Simulation summary

Calculations on monoclinic PbHgZn2Te4 in Cm with PBE yield a ρ of 6.399 g/cm³, a mean nearest-neighbour distance of 2.754 Å, a unit-cell parameter a of 16.31 Å, a cell parameter along the b axis of 4.456 Å, a cell length c of 7.674 Å and a conventional-cell β of 102.5 °.
Calculations on SiSn in Fm-3m (+1.5% biaxial strain in the (001) plane) with PBE yield a calculated E_gap of 0.00 eV.
With PBEsol, we obtain for trigonal K2NaNb3Se9 in P3m1 a volume per atom of 27.0 Å³ per atom.
Calculations on trigonal LaYO3 in P3m1 with LDA yield an average ε∞ of 4.649, a n∞ (orientational average) of 2.156 and a signed birefringence (nε − nω) of -0.044.
With PBEsol, we obtain for orthorhombic ZrO2 in Pca21 a unit-cell parameter a of 5.258 Å, a cell parameter along the b axis of 5.054 Å, a cell length c of 5.073 Å, a ρ of 6.070 g/cm³, a mean nearest-neighbour distance of 2.068 Å and a shortest Zr–neighbor distance in the first coordination shell of 2.037 Å. Experimentally, it has a = 5.26, b = 5.068, c = 5.077 Å (diffraction, on the paper's own axes). Experimentally, ZrO2 (phase not stated) has a density of 6.1 g/cm³ (ceramic, approximate value).
With r²SCAN, we obtain for rutile NbO2 in P42/mnm a volume per atom of 11.8 Å³ per atom. Experimentally, NbO2 (I41/a) has a volume of 11.71 Å³/atom (diffraction).
With PET-MAD-S 1.6 (machine-learned potential), we obtain for trigonal GaAlAs2 in P3m1 a lowest optical-branch frequency at the BZ center (negative for an imaginary mode) of 55.12 cm⁻¹.
Calculations on SnZr2WSe8 in P3m1 with rev-vdW-DF2 yield a volume per atom of 24.1 Å³ per atom.
With r2SCAN+rVV10, we obtain for trigonal NbSn2S6 in P-3m1 (under 6 GPa pressure) a volume per atom of 19.4 Å³ per atom.
Calculations on orthorhombic PbCP2H5I3 in Amm2 with PBE yield an E_f of -0.02 eV per atom.
With PBEsol, we obtain for orthorhombic Hf2Ag in Fmmm a D(E) averaged from about 0.4 eV below to about 0.4 eV above EF of 0.510 states/eV per atom.
Calculations on orthorhombic Rh3AgB4 in Pmm2 (+1% [001] uniaxial strain) with PET-OMAD-S (machine-learned potential) (remark: doubtful: it relaxed to a cell whose proportions differ from the given one's by over 8%) yield an E_strain of 0.721 meV/atom and a uniaxial tensile stress (negative in compression) of 2.095 GPa.
Calculations on a 2D slab of GeO with PBE yield a mean nearest-neighbour distance of 1.952 Å, a z_max − z_min of the atomic positions of 2.350 Å, a cell parameter along the b axis of 5.207 Å and a Ge-site bond length averaged over the 4 nearest neighbours of 2.139 Å.
With PBE, we obtain for hexagonal InPbSi in P63/mmc an E_f of 0.38 eV per atom.
Calculations on BaMnO3 in P63cm (+0.5% uniaxial strain along [0001]) with PBEsol yield an average lateral strain of -0.041 %.
Calculations on monoclinic TiTa2NbC4 in Cm (+1.5% equibiaxial strain in (010)) with SevenNet-l3i5 (machine-learned potential) yield an E_strain of 8.545 meV/atom and an average in-plane stress (σxx + σyy)/2 (tensile > 0) of 8.103 GPa.
With r²SCAN, we obtain for tetragonal NaLaZr2O6 in P4/mmm a unit-cell parameter a of 4.088 Å, a cell length c of 8.338 Å, a ρ of 5.247 g/cm³, a mean nearest-neighbour distance of 2.216 Å and a shortest Zr–X distance (X any atom) of 2.053 Å.
Calculations on orthorhombic YScPt2Ga10 in Pmmm with PET-OMat-S (machine-learned potential) yield a bulk modulus of 82 GPa.
Calculations on tetragonal PbTiO3 in P4mm (-1.6% equibiaxial strain in (110)) with PBE+U yield a harmonic mean of the directional hole effective masses of 0.537 m_e, an E_strain of 4.236 meV/atom and an average in-plane stress (σxx + σyy)/2 (tensile > 0) of -2.718 GPa.
With SevenNet-l3i5 (machine-learned potential), we obtain for rhombohedral Al2PAs in R3m (-3% equibiaxial strain in (0001)) a volume per atom of 21.1 Å³ per atom.
With PBE+D3(BJ), we obtain for trigonal Be2PI in P3m1 a lowest optical-branch frequency at the BZ center (negative for an imaginary mode) of 72.23 cm⁻¹, an average ε∞ of 6.507, a n∞ (orientational average) of 2.551 and a signed birefringence (nε − nω) of -0.067.
With PBE, we obtain for CaAgP in P-62m (+1.5% uniaxial strain along [0001]) an E_strain of 1.320 meV/atom and a uniaxial tensile stress (negative in compression) of 1.505 GPa.
With LDA (VWN), we obtain for TiWRuCu in P4mm (on the lattice of TiWAgCu) a D(E) averaged from about 0.2 eV below to about 0.2 eV above EF of 0.735 states/eV per atom and an average Fermi velocity of 3.166 10⁵ m/s.
With r2SCAN+D4, we obtain for wurtzite AlN in P63mc (+3% equibiaxial strain in (0001)) a lowest optical-branch frequency at the BZ center (negative for an imaginary mode) of 260.3 cm⁻¹ and an average ε∞ of 4.265. Experiment gives unstrained AlN (P63mc) an electronic permittivity of 4.6.